First-principles data

When ISV (space group C2/m, #12) (transition: either) is calculated with HSE06 fit to orders, the mean-field ordering temperature by the fit to orders in HSE06 is 832 K, the Curie-Weiss temperature by the fit to orders in HSE06 is 832 K and the magnon bandwidth by the fit to orders in HSE06 is 350 meV. We ran HSE06 fit to orders on Fe8Ni3O18Te (space group P3, #143) (transition: either) and found that its mean-field ordering temperature by the fit to orders in HSE06 is 915 K, its Curie-Weiss temperature by the fit to orders in HSE06 is -825 K and its magnon bandwidth by the fit to orders in HSE06 is 105 meV. We ran HSE06 fit to orders on CrSBr (space group Pmmn) (transition: either) and found that its mean-field ordering temperature by the fit to orders in HSE06 is 284 K, its Curie-Weiss temperature by the fit to orders in HSE06 is 284 K and its magnon bandwidth by the fit to orders in HSE06 is 68 meV. In experiments on it, the highest magnon energy is 45 meV (roughly, by inelastic neutron scattering, on single crystals).